Calculated properties

1. AlGaCl6 (space group C2), sheet, 2 layers: PBE0@PBE calculated band gap 6.03 eV
2. CdMgSe5Zn3(11-20) surface (space group R3m), 8.2 Å thick film: HSE06 calculated smallest direct gap 2.982 eV
3. CGe2Si6Sn3 (space group Cm): PBEsol density of states within about 0.4 eV of the Fermi level 0.345 states/eV per atom
4. PbSe5Sn4(100) surface (space group I4/mmm), 8.5 Å thick film: r2SCAN+rVV10 (remark: doubtful: it includes the strain energy of another functional's geometry) surface energy 0.36 J/m2
5. AlIn2Sb3 (space group I-4m2): PBEsol formation energy -0.08 eV/atom
6. SnGe3I8 (space group R-3m): rVV10 density 4.918 g/cm³, mean distance to the nearest neighbour 3.081 Å, lattice constant a 8.712 Å, lattice constant c 20.84 Å, mean distance from Ge to its 6 nearest neighbours 3.072 Å, mean distance from Sn to its 6 nearest neighbours 3.192 Å
7. ordered W0.5Mo0.5Se2, two-dimensional (2D) nanosheet: PBEsol lattice constant a 3.270 Å, lattice constant b 5.664 Å, height between the outermost atoms 3.335 Å
8. PtNiGe2 (space group Pmn21): SevenNet-l3i5 (machine-learned potential) volume 15.2 Å³/atom
9. Bi3SbTe6 (space group Pm): HSE06@PBE calculated smallest direct gap 0.463 eV
10. TiHfCN (space group P4mm): r2SCAN density of states within about 0.4 eV of the Fermi level 0.243 states/eV per atom
11. B2 CoGa (space group Pm-3m), Ge substituting for Ga, 1 in 16: PBE density of states within about 0.4 eV of the Fermi level 0.599 states/eV per atom, spin polarisation near the Fermi level 17.84 %, net spin moment of the cell 3.674 μB, largest spin moment on one atom 0.272 μB
12. Cd3SSe2 (space group P3m1), Br substituting for Se (site 1 of 4), 25% Br: PBEsol calculated gap between filled and empty levels 0.000 eV
13. B2C2Y(101) surface (space group P4/mbm), 10.2 Å thick film: PET-OMat-S (machine-learned potential) surface energy 1.82 J/m2
14. Ru2CoSn (space group Fm-3m), Ag substituting for Ru, 1 in 16: PBE (remark: doubtful) net spin moment of the cell 24.62 μB
15. Cl8Li6V (space group Fm-3m): PET-OMat-S (machine-learned potential) volume 18.3 Å³/atom [lab value: volume 18.18 Å³/atom (diffraction)]
16. monoclinic Cr3Te4: PBE lattice constant a 14.11 Å, lattice constant b 4.000 Å, lattice constant c 6.971 Å, density 6.387 g/cm³, mean distance to the nearest neighbour 2.753 Å, β of the conventional cell 118.2 ° [lab value: a = 13.985, b = 3.934, c = 6.866 Å (monoclinic NiAs-derived, ordered Cr vacancies, ceramic, 300 K, powder XRD, on the paper's own axes)]
17. CaCuP (space group P63/mmc), neutral P vacancy, 24-atom cell, from the pure elements: LDA (remark: doubtful: it includes the strain energy of another functional's geometry) formation energy 3.95 eV
18. MgRh6As4 (space group P-6m2), Pt substituting for Rh (4-fold site), 1 in 18: r2SCAN density of states within about 0.4 eV of the Fermi level 0.442 states/eV per atom
19. ordered Sb2Se2.5S0.5 (space group Pmn21), two-dimensional (2D) nanosheet, 2-layer: LAK ionization potential 5.21 eV
20. GeSc2SeTe3 (space group Imm2): PET-OMAD-S (machine-learned potential) volume 26.6 Å³/atom
21. NbO10P2Ta (space group P4mm): PBEsol (remark: doubtful) electron effective mass 1.51 m_e
22. SeTe2 (space group P1): LDA energy of mixing from Te and Se in the P3121 structure -25.85 meV/atom
23. LaNaO6Ti2(100) surface (space group I-42m), 10.9 Å thick film: PBE surface energy 0.80 J/m2
24. Al3B5GaN12Sc3 (space group P31m): MACE-MPA-0 (machine-learned potential) (remark: doubtful: the cell and its end members may not have kept one structure) energy of mixing from ScGa2AlN4 and ScB2AlN4 in the P3m1 structure -5.738 meV/atom
25. C12GePb2Si9 (space group P3m1): r2SCAN (remark: doubtful: it includes the strain energy of another functional's geometry) formation energy 0.10 eV/atom
26. AlAsGaSb (space group R3m), neutral Sb vacancy defect, 28-atom cell, μ_i = μ_i(pure element): rSCAN (remark: doubtful: it includes the strain energy of another functional's geometry) formation energy 2.91 eV
27. AuCu3-type Sn3Y (space group Pm-3m), Hf on the Y site, doped with 25% hafnium: PBEsol (remark: doubtful) density of states within about 0.4 eV of the Fermi level 0.550 states/eV per atom
28. marcasite-type RuAs2 (space group Pnnm), (010) surface, 6.2 Å film: PBE (remark: doubtful: the k-mesh, or the interpolation on it, may be too coarse) work function 4.85 eV
29. C2N2Nb3Zr (space group P3m1), neutral N vacancy defect (next to 6 Nb), 32-atom cell, μ_i = μ_i(pure element): PBEsol formation energy 2.25 eV
30. wurtz-kesterite Ag2S4SiZn: MACE-MPA-0+D3(BJ) (machine-learned potential) formation energy -0.56 eV/atom
31. N2NbTi (space group P3m1): PBE density of states within about 0.2 eV of the Fermi level 0.705 states/eV per atom, mean Fermi velocity 2.835 10⁵ m/s
32. In3Ga2Sb5 (space group Cm), Si substituting for Ga (site 1 of 2), 1 in 6: PBEsol calculated gap between filled and empty levels 0.000 eV